Computed values

Measurements on HfS3 (monoclinic ZrSe3-type, P21/m) find a smallest direct gap of 2.3 eV (nanostructure, UV-vis-NIR absorption). Calculations on monoclinic hafnium trisulphide (HfS3) in P21/m (under uniaxial strain of +2% in the [100] direction) with HSE06+D3 yield a theoretical Eg (direct) of 1.954 eV, a total energy per atom referenced to zero strain of 2.459 meV/atom and a uniaxial stress (tension positive) of 1.987 GPa.
With HSE12s, we obtain for Ag4Pd4Ge in I4/mmm a DOS within ~0.2 eV of EF of 0.322 states/eV per atom.